First-principles data

compound, space group, case, method, remark, result, experimental value
La2AlInGeSi, Imm2, +0.75% uniaxial strain along [100], LDA, -, density of states within about 0.2 eV of the Fermi level 0.231 states/eV per atom, -
platinum palladium silicide (Pt3PdSi4), "Pm, monoclinic", "under uniaxial strain of +1.5% in the [100] direction, other dimensions fixed", RPBE+SOC, -, density of states within about 0.2 eV of the Fermi level 0.246 states/eV per atom, -
Nb-Mo-Ru-Co compound NbMoRuCo, "Pmmm, orthorhombic", -, PBE, -, density of states within about 0.2 eV of the Fermi level 1.110 states/eV per atom; mean Fermi velocity 4.344 10⁵ m/s, -
vanadium platinum selenide (VPtSe4), "C2/m, monoclinic", "(100) biaxial strain, ε = -2.4%", RPBE, -, density of states within about 0.2 eV of the Fermi level 0.411 states/eV per atom; spin polarisation near the Fermi level 58.75 %; largest spin moment on one atom 1.359 μB, -
rutile VO2, P42/mnm, at 10 GPa, PBEsol, -, density of states within about 0.2 eV of the Fermi level 0.801 states/eV per atom, -
strontium aluminum silicide (SrAl2Si2), "P-3m1, trigonal", at p = 3 GPa, PBE, -, density of states within about 0.2 eV of the Fermi level 0.136 states/eV per atom, -
Ta-W compound TaW2, "Fmmm, orthorhombic", [100] axis strained uniaxially by +2%, PBEsol, -, "density of states within about 0.2 eV of the Fermi level 0.450 states/eV per atom; mean Fermi velocity 7.673 10⁵ m/s; energy relative to the unstrained cell 7.055 meV/atom; uniaxial stress, positive in tension 6.736 GPa", -
Hf3ZrCN3, "Pmm2, orthorhombic", -, PBEsol, -, density of states within about 0.2 eV of the Fermi level 0.288 states/eV per atom, -
body-centered cubic nickel, -, -, r²SCAN, -, density of states within about 0.2 eV of the Fermi level 1.142 states/eV per atom; mean Fermi velocity 3.830 10⁵ m/s; spin polarisation near the Fermi level -72.49 %; largest spin moment on one atom 0.708 μB, "Ni (Fm-3m): ordered moment = 0.62 μB (for Ni, neutron scattering)"
Ru-Cu-Al compound Ru3Cu3Al2, "R-3m, rhombohedral", -, PBE, -, density of states within about 0.2 eV of the Fermi level 0.685 states/eV per atom; spin polarisation near the Fermi level 7.09 %; largest spin moment on one atom 1.197 μB, -
MoSbS3, "P3m1, trigonal", -, PBE, -, density of states within about 0.2 eV of the Fermi level 0.502 states/eV per atom, -
niobium tin sulfide (NbSnS2), "P63/mmc, hexagonal", at p = 1.5 GPa, r²SCAN, doubtful, density of states within about 0.2 eV of the Fermi level 0.326 states/eV per atom, -
PdNi3Si4, Pm, +1.2% uniaxial strain along [001], PBEsol, -, "density of states within about 0.2 eV of the Fermi level 0.304 states/eV per atom; energy relative to the unstrained cell 0.553 meV/atom; uniaxial stress, positive in tension 1.478 GPa", -
WMo2, Fmmm, +1.5% uniaxial strain along [001], PBE, -, density of states within about 0.2 eV of the Fermi level 0.571 states/eV per atom; mean Fermi velocity 7.369 10⁵ m/s, -
HfMoPb2S4, P-6m2, +1.5% uniaxial strain along [1-100], optB88-vdW, -, "density of states within about 0.2 eV of the Fermi level 0.624 states/eV per atom; energy relative to the unstrained cell 1.766 meV/atom; uniaxial stress, positive in tension 1.524 GPa", -
TiHfSe2Te2, Pm, -, r2SCAN+rVV10, doubtful, density of states within about 0.2 eV of the Fermi level 0.215 states/eV per atom, -
LaBiGa2S6, P4/mmm, -, PBE, -, density of states within about 0.2 eV of the Fermi level 0.227 states/eV per atom, -
LiScFe2O4, P4/mmm, -, r²SCAN, -, density of states within about 0.2 eV of the Fermi level 0.270 states/eV per atom; spin polarisation near the Fermi level -58.38 %; largest spin moment on one atom 3.196 μB, -
tantalum molybdenum selenide (TaMoSe4), "P2/m, monoclinic", at p = 1 GPa, rev-vdW-DF2, -, density of states within about 0.2 eV of the Fermi level 0.535 states/eV per atom, -
TiNbGe2Si2, F222, +1% uniaxial strain along [010], PBEsol, -, "density of states within about 0.2 eV of the Fermi level 0.283 states/eV per atom; energy relative to the unstrained cell 1.345 meV/atom; uniaxial stress, positive in tension 2.863 GPa", -
Mg-Ag-Zn compound MgAgZn2, "Fm-3m, cubic", -, LDA, -, density of states within about 0.2 eV of the Fermi level 0.244 states/eV per atom; mean Fermi velocity 12.68 10⁵ m/s, -
Pd-Ga compound Pd2Ga, "P-62m, hexagonal", -, rev-vdW-DF2, -, density of states within about 0.2 eV of the Fermi level 0.458 states/eV per atom, -
ruthenium niobium oxide (RuNbO4), "Cmmm, orthorhombic", -, LDA, -, density of states within about 0.2 eV of the Fermi level 0.672 states/eV per atom, -
hafnium diboride (HfB2), "P6/mmm, hexagonal", with the lattice vectors of AlB2, rSCAN, -, density of states within about 0.2 eV of the Fermi level 0.080 states/eV per atom, -